corundum-type indium sesquioxide(0001) slab (R-3c), 9.8 Å thick film
functional: PBE0@PBE
calculated smallest direct gap: 3.348 eV
measured: bulk In2O3 (bixbyite, Ia-3): optical gap 3.71 eV

niobium subcarbide (Nb2C) (Pnma), (100) facet, 5.4 Å thick film
functional: PBEsol
density of states within about 0.2 eV of the Fermi level: 0.976 states/eV per atom

NiIr (P4/mmm)
functional: PBEsol
density: 16.95 g/cm³
mean distance to the nearest neighbour: 2.569 Å
mean distance from Ir to its 12 nearest neighbours: 2.592 Å
mean distance from Ni to its 12 nearest neighbours: 2.592 Å

cubic rubidium hexabromostannate
functional: GW (G0W0 from PBE)
calculated band gap: 3.06 eV

KHgAs (P63/mmc), (11-20) surface, 9.0 Å film
functional: HSEsol
calculated band gap: 1.41 eV
measured: bulk KHgAs (P63/mmc): band gap 0.14 eV (single crystal, thermal activation fit of resistivity)

GaAlNAs (P2221)
functional: r2SCAN
elastic Debye temperature: 467.3 K

ordered Ga0.75Al0.25As (Cm)
functional: PBE0@PBE
calculated smallest direct gap: 2.178 eV
measured: Ga0.75Al0.25As (alloy, F-43m): band gap 1.81 eV (film, 300 K, direct, reflectivity)

molysite (FeCl3) (R-3), sheet, 3 layers
functional: LDA
remark: not the ground state
largest spin moment on one atom: 3.672 μB

SnPbS2(110) slab (P4/mmm), 8.8 Å thick film
functional: PBEsol
mean distance to the nearest neighbour: 2.799 Å
distance between the film's outermost nuclei: 5.690 Å
shortest distance between two atoms: 2.748 Å

SnSi7 (R3), Ga substituting for Sn, 1 in 4
functional: PBE
substitution energy: -0.26 eV

IrNi2Cu(110) slab (Pmmm), 4.2 Å thick film
functional: PBE
mean distance to the nearest neighbour: 2.527 Å
distance between the film's outermost nuclei: 2.249 Å
shortest distance between two atoms: 2.513 Å

wurtzite silicon carbide
functional: LDA
lattice constant a: 3.056 Å
lattice constant c: 5.016 Å
density: 3.282 g/cm³
mean distance to the nearest neighbour: 1.871 Å
mean distance from C to its 4 nearest neighbours: 1.875 Å
measured: a = 3.08, c = 5.05 Å (2H (wurtzite)), density 3.2 g/cm³ (2H wurtzite, single crystal, X-ray density, X-ray diffraction)

HfTiS2Se2 (P2/m), sheet, 1 layer
functional: r2SCAN
work function: 5.62 eV

LaIrSi3 (I4mm), (100) surface, 6.4 Å film
functional: vdW-DF2
work function: 3.90 eV

lithium indium telluride (LiInTe2) (P4/mmm)
functional: r2SCAN+D3(BJ)+SOC
remark: doubtful
density of states within about 0.4 eV of the Fermi level: 0.391 states/eV per atom

Hg6SeTe5 (Cm)
functional: PET-OMAD-S (machine-learned potential)
formation energy: -0.14 eV/atom